Computed values

We ran PBE on tetragonal ordered Mg0.25Cd0.5Zn0.25S [I-4, tetragonal] and found that its volume per atom is 24 Å³ per atom.

When trigonal TaW3S7Se [P3m1, trigonal] (biaxial ε_∥ = +3%, (0001) plane) is calculated with GFN1-xTB (tight binding), the volume per atom is 18 Å³ per atom.

When beta-Zr [Im-3m, cubic] is calculated with PBE, the volume per atom is 23 Å³ per atom. Experimentally, it has a volume of 23.72 Å³/atom (diffraction).

We ran PET-OMat-S (machine-learned potential) on tetragonal Mn2OSe [P-4m2, tetragonal] (biaxial ε_∥ = -2%, (001) plane) and found that its volume per atom is 20 Å³ per atom.